First-principles data

compound, space group, case, method, remark, refractive index (RI), birefringence magnitude, observed
Bi12GeO20, I23, on the r2SCAN structure, HSE06 hybrid DFT, "on the structure from r²SCAN, of the electrons alone, at long wavelengths", 2.32, 0.000, "refractive index 2.54 (single crystal, at 660 nm)"
fluorite-type SrCl2, -, -, DFT (PBEsol), "of the electrons alone, at long wavelengths", 1.74, 0.000, refractive index 1.65 (at 589 nm)
paraelectric SbSI, "Pnma, no. 62", -, r2SCAN meta-GGA, "of the electrons alone, at long wavelengths", 2.86, 1.01, SbSI (phase not stated): refractive index 2.7 (least principal value)
stibnite Sb2S3, -, -, HSE06 hybrid DFT, "of the electrons alone, at long wavelengths", 3.00, 0.944, "refractive index 3.308 (at 1550 nm, crystalline state, ellipsometry), size of the birefringence 0.75 (stibnite, single crystal, at 589 nm, difference of two measured principal indices)"
wurtzite CdS, "P63mc, no. 186", -, DFT (PBE), "of the electrons alone, at long wavelengths", 2.47, 0.0149, "refractive index 2.529 (wurtzite), size of the birefringence 0.03 (single crystal)"
orthorhombic YFeO3, -, -, DFT (PBE), "of the electrons alone, at long wavelengths", 3.39, 0.206, "size of the birefringence 0.034 (single crystal, n_a - n_b, light along c, wavelengths 1100-1800 nm; later compensator data somewhat smaller, polarization rotation spectrum)"
diamond (C), -, -, HSE06 hybrid DFT, "of the electrons alone, at long wavelengths", 2.36, 0.000, "refractive index 2.4173 (diamond, at 589 nm, 298 K); C (graphite, P63/mmc): size of the birefringence 0.5 (single crystal)"
chalcopyrite ZnSiP2, I-42d, -, DFT (PBE), "of the electrons alone, at long wavelengths", 3.25, 0.0213, "refractive index 3.06 (at 900 nm, in the basal plane, 300 K), size of the birefringence 0.007 (at 2066 nm, 300 K)"
corundum-type Mg4Nb2O9, -, -, RPBE, "of the electrons alone, at long wavelengths", 2.00, 0.0159, -
NaCl-type LiH, -, structure relaxed at the r²SCAN level, HSE06 hybrid DFT, "on the structure from r²SCAN, of the electrons alone, at long wavelengths", 1.99, 0.000, "refractive index 1.9847 (at 589.2 nm, 298 K, prism refraction)"
rock-salt BaS, "Fm-3m, no. 225", -, r2SCAN+D3, "of the electrons alone, at long wavelengths", 2.10, 0.000, refractive index 2.16 (at 590 nm)
BaLa2ZnO5, "I4/mcm, no. 140", -, HSE06 hybrid DFT, "of the electrons alone, at long wavelengths", 2.04, 0.0209, -
Bi2O2Se, "I4/mmm, no. 139", structure relaxed at the r²SCAN level, "r2SCAN with independent particles and HSE06's gap, at long wavelengths", -, 3.19, 0.327, -
rock-salt SrS, -, -, PBE0, "of the electrons alone, at long wavelengths", 2.04, 0.000, "refractive index 2.107 (B1, at 589 nm)"
orthorhombic GdAlO3, -, cell and ions relaxed in r2SCAN+rVV10, HSE06 hybrid DFT, "on the structure from r²SCAN+rVV10, of the electrons alone, at long wavelengths", 1.98, 0.0282, -
NiO, "Fm-3m, no. 225", r2SCAN-D4 optimized structure, HSE06 hybrid DFT, "on the structure from r²SCAN+D4, of the electrons alone, at long wavelengths", 2.26, 0.000, "refractive index 2.26 (298 K, in the visible), size of the birefringence 0.003 (at 590 nm, thin layer, single antiferromagnetic domain below Néel temperature, optic axis [111], approximate)"
LiBaF3, Pm-3m, -, PBE+D3, "of the electrons alone, at long wavelengths", 1.62, 0.000, "refractive index 1.544 (powder, at 589 nm, grain immersion)"
BaY2ZnO5, Pnma, -, DFT (PBE), "of the electrons alone, at long wavelengths", 2.13, 0.0238, -
Ruddlesden-Popper Sr2TiO4, "I4/mmm, no. 139", cell and ions relaxed in r2SCAN+rVV10, r2SCAN meta-GGA, "of the electrons alone, at long wavelengths", 2.13, 0.0520, -
seligmannite PbCuAsS3, -, -, DFT-LDA, "of the electrons alone, at long wavelengths", 3.36, 0.156, -
rutile SnO2, "P42/mnm, no. 136", -, r2SCAN+D3, "of the electrons alone, at long wavelengths", 2.02, 0.0861, "refractive index 2.09 (at 589 nm), size of the birefringence 0.098 (cassiterite, at 589 nm)"
corundum-type Co4Nb2O9, -, r2SCAN-D4 optimized structure, PBEsol+U, "on the structure from r²SCAN+D4, of the electrons alone, at long wavelengths", 2.50, 0.115, -
β-CdP2, P43212, -, r2SCAN+D3, "of the electrons alone, at long wavelengths", 2.99, 0.0944, "refractive index 3.422 (single crystal, at 632.8 nm, in the basal plane, 293 K)"
rock-salt RbI, -, cell and ions relaxed in r2SCAN+rVV10, "r2SCAN+rVV10 with independent particles and r2SCAN+rVV10's gap, at 589 nm", -, 1.77, 0.000, refractive index 1.73 (at 351 nm)
rock-salt SrO, "Fm-3m, no. 225", -, revPBE+D3, "of the electrons alone, at long wavelengths", 1.94, 0.000, refractive index 1.87 (average index)
BaEu2ZnO5, "Pnma, no. 62", -, PBEsol+U, "of the electrons alone, at long wavelengths, on the crystal relaxed again in that, with a U of 8.8 eV on Eu", 2.19, 0.0349, -
zinc-blende CdTe, -, r2SCAN-D4 optimized structure, r2SCAN meta-GGA, "of the electrons alone, at long wavelengths", 2.74, 0.000, "refractive index 2.69 (at 10000 nm, 298 K)"
corundum-type Mg4Ta2O9, "P-3c1, no. 165", -, revPBE, "of the electrons alone, at long wavelengths", 1.95, 0.0170, -
BiTeI, "P3m1, no. 156", -, RPBE, "it relaxed far from the starting structure; of the electrons alone, at long wavelengths", 2.68, 1.30, -
CaF2, "Fm-3m, no. 225", -, RPBE, "of the electrons alone, at long wavelengths", 1.49, 0.000, "refractive index 1.4338 (polycrystal, at 589 nm, 297 K, hot-pressed, 99.998% dense, spectrometer); CaF2 (Fm-3m): size of the birefringence 0.0025 (evaporated film, from columnar microstructure, optic axis normal to film)"
Sr2Nb2O7, Cmc21, -, r2SCAN0, "of the electrons alone, at long wavelengths", 1.97, 0.0879, "refractive index 2.17 (at 589 nm, greatest principal value)"
SmPO4, "P21/c, no. 14", -, B3LYP, "of the electrons alone, at long wavelengths", 1.77, 0.0662, -